Simulation summary

r2SCAN run on PbSe2 (space group I4/mcm) finished: a = 6.478 angstrom, length of lattice vector c = 7.799 angstrom, calculated density = 7.410 g/cm^3, average nearest-neighbor distance = 2.653 angstrom, average distance between each Se atom and its closest neighbour = 2.377 angstrom [experiment: a = 6.427, c = 7.703 Å (powder X-ray diffraction)]
LDA run on gallium tantalate (space group Cmmm), under uniaxial strain of +1% in the [010] direction finished: calculated bandgap = 2.0 eV [experiment: unstrained GaTaO4 (P2/c): band gap = 4.61 eV (powder, diffuse reflectance)]
LAK run on VCrIr₃Ni₃ (space group P6̄m2) (remark: doubtful) finished: D(E) averaged from about 0.2 eV below to about 0.2 eV above E_F = 0.779 states/eV per atom, spin polarisation near the Fermi level = 34.75 %, largest atomic spin magnetic moment = 2.664 μB
SCAN+rVV10 run on Y₃PdAl₅ (space group P6̄2m) finished: calculated bandgap = 0.0 eV
r²SCAN+D3(BJ) run on beta-As2Te3 (space group R-3m), -4.5% uniaxial strain along [0001], other dimensions held (remark: doubtful: the gap is so narrow that the bands may be crossed or inverted) finished: calculated bandgap = 0.1 eV [experiment: unstrained As2Te3 (amorphous): optical gap = 0.83 eV (300 K, liquid quenched)]
PBEsol run on BeZn2CdSeTe3 (space group Pm), at 2 GPa (remark: doubtful) finished: mean high-frequency relative permittivity = 8.337, static refractive index n(0) averaged over directions = 2.887
r2SCAN run on Cr₃WSi₈ (space group C222) (remark: doubtful: the cell and its end members may not have kept one structure) finished: enthalpy of mixing ΔH_mix from the Fddd end members CrSi₂ and WSi₂ = 17.01 meV/atom
PBEsol run on MgAs₂ (space group I4₁22), P = 3 GPa (remark: without LO-TO splitting) finished: highest phonon wavenumber at q = 0 (without LO–TO splitting) = 335 cm^-1
vdW-DF2 run on Se (space group C2/m), at 4 GPa (remark: without LO-TO splitting) finished: highest phonon wavenumber at q = 0 (without LO–TO splitting) = 164 cm^-1 [experiment: Se (P3221) at ambient pressure: highest zone-centre phonon = 237 cm⁻¹ (Raman-active A1 mode)]
HISS+SOC run on LiSrP (space group P4/nmm) finished: elastic modulus C13 = 32.58 GPa, elastic modulus C33 = 65.00 GPa, elastic modulus C44 = 37.74 GPa, Poisson's ratio from the Hill-averaged bulk and shear moduli = 0.210, v_L (polycrystal) = 5.439 km s⁻¹, aggregate shear-wave velocity V_S = 3.295 km s⁻¹
rev-vdW-DF2 run on Rh3Pt (space group Cmmm) finished: volume per atom = 14 A^3/atom
PBEsol+D3(BJ) run on Sr₂MgAlIn₂ (space group Cm), uniaxial [010] strain of +2.25%, laterally clamped finished: D(E) averaged from about 0.2 eV below to about 0.2 eV above E_F = 0.441 states/eV per atom